BaSrO4 (Cmmm), -1% biaxial strain in the (100) plane
functional: LDA
frequency of the lowest Γ-point optical mode (negative values denote imaginary frequencies): -135.4 cm-1
average electronic part of the relative permittivity: 3.601
long-wavelength index of refraction (isotropic average): 1.897

CuPt-ordered InAlP₂ (R3m, no. 160)
functional: rSCAN
V/N: 22.9 A^3/atom

La₂AlPb (Amm2, no. 38)
functional: MS0
E_form: -0.62 eV atom⁻¹

Sn₃Ge₃S₃Te₂Se (Cm, no. 8)
functional: WC
calculated bandgap energy: 0.38 eV

Zn₄OTe₃ (P4̄3m, no. 215)
functional: HSE06
remark: doubtful: it includes the strain energy of another functional's geometry
E_form: -0.64 eV atom⁻¹

WSTe (R3m, no. 160), biaxial ε∥ = +1%, (0001) plane
functional: r2SCAN+D3(BJ)
frequency of the lowest Γ-point optical mode (negative values denote imaginary frequencies): 21.06 cm-1

In₂Al₃As₃P₂ (R3m, no. 160)
functional: LDA
remark: doubtful: it includes the strain energy of another functional's geometry
E_form: -0.37 eV atom⁻¹

MgAgAs-type TiPtGe
functional: revPBE0
calculated direct gap Eg,dir: 3.262 eV

CsBr (cesium bromide) (P6₃/mmc, no. 194), keeping the CsI lattice
functional: PET-OMat-S (machine-learned potential)
remark: without LO-TO splitting
highest optical phonon frequency at Γ: 58 cm-1
measured: unstrained CsBr (Pm-3m): highest zone-centre phonon = 76.39 cm⁻¹ (measured phonon dispersion)

Ba2MnZn2As2O2 (I4/mmm), +1% biaxial strain in the (001) plane
functional: PBEsol
remark: without LO-TO splitting
highest optical phonon frequency at Γ: 362 cm-1

CuGaW₂O₈ (C2/c, no. 15)
functional: LDA
remark: doubtful: it includes the strain energy of another functional's geometry
E_form: -2.16 eV atom⁻¹

AlB₃N₄ (P4̄m2, no. 115), [110] axis strained uniaxially by -1.5%
functional: WC
V/N: 6.9 A^3/atom

MgAg₂SiS₄ (I4̄, no. 82)
functional: r²SCAN
a: 5.711 Å
c: 10.63 Å
density ρ: 3.798 g/cm³
mean nearest-neighbor separation: 2.282 Å

Si₃Ge₂Sn (I4̄m2, no. 119), -3.6% [001] uniaxial strain, lateral dimensions fixed
functional: revM06
calculated bandgap energy: 1.64 eV

SrHg₂Al₂ (I4/mmm, no. 139)
functional: HSE06
average DOS within approximately ±0.2 eV of the Fermi level: 0.314 states/eV per atom

MgCdSe2 (R3m)
functional: r²SCAN
remark: without LO-TO splitting
highest optical phonon frequency at Γ: 311 cm-1

TiCuAl5 (P4/mmm)
functional: PET-OMat-S (machine-learned potential)
V/N: 16.0 A^3/atom

InAl6N7 (R3m), -0.5% uniaxial strain along [0001]
functional: r²SCAN
frequency of the lowest Γ-point optical mode (negative values denote imaginary frequencies): 68.81 cm-1
average electronic part of the relative permittivity: 4.642
long-wavelength index of refraction (isotropic average): 2.155

Sc2In2GaN5 (R3m)
functional: r²SCAN
E_form: -0.84 eV atom⁻¹

Ti₃Co₂Cu (P4/mmm, no. 123), biaxial ε∥ = -1.5%, (001) plane
functional: PBEsol
magnetic moment: 0.21 μ_B/atom

MgCdZn₄Te₆ (P3m1, no. 156)
functional: PBEsol
remark: without LO-TO splitting
highest optical phonon frequency at Γ: 283 cm-1

Sn₂Te₅ (C2/m, no. 12)
functional: BEEF-vdW
direction-averaged hole mass mh (harmonic mean): 0.153 mₑ

Au₂In (I4/mcm, no. 140)
functional: PBEsol
V/N: 20.4 A^3/atom

CrRh (Pmma, no. 51)
functional: PBEsol
a: 4.142 Å
b-axis lattice constant: 2.627 Å
c: 4.553 Å
density ρ: 10.38 g/cm³
mean nearest-neighbor separation: 2.547 Å

CsAgSnCl6 (P312)
functional: LDA
isotropic shear modulus μ (Hill approximation): 3.60 GPa
Hill Young's modulus EH: 10.17 GPa
elastic modulus C11: 28.52 GPa
elastic modulus C12: 21.91 GPa
elastic modulus C13: 15.22 GPa

TaIrPtNi (I4̄m2, no. 119)
functional: HSE06
average DOS within approximately ±0.2 eV of the Fermi level: 0.430 states/eV per atom
average vF: 5.225 10⁵ m/s

RbMg4P2As (P4/mmm), +3.6% uniaxial strain along [100]
functional: PBEsol+D3(BJ)
remark: without LO-TO splitting
highest optical phonon frequency at Γ: 371 cm-1

Mg₂AuZn₃ (R3̄m, no. 166)
functional: r2SCAN+SOC
V/N: 16.5 A^3/atom

Zn₂Sn₂As₃Sb (C2, no. 5), biaxial ε∥ = -1.6%, (001) plane
functional: PET-MAD-S 1.6 (machine-learned potential)
V/N: 26.2 A^3/atom

MgCd5S3Se3 (P3m1)
functional: r²SCAN
remark: without LO-TO splitting
highest optical phonon frequency at Γ: 323 cm-1

TaV₃In₂C₂ (P3m1, no. 156)
functional: PBEsol
frequency of the lowest Γ-point optical mode (negative values denote imaginary frequencies): 68.98 cm-1
phonon-limited basal-plane resistivity at 300 K: 22.07 micro-ohm cm
c-axis ρe-ph at 300 K: 39.72 micro-ohm cm
λ: 0.292
electronic MFP λe (T = 300 K): 5.820 nm

Ti₄Pt₄In₂BiSb (I4̄, no. 82), [110] axis strained uniaxially by +3%
functional: r2SCAN+D3(BJ)-ATM
V/N: 20.2 A^3/atom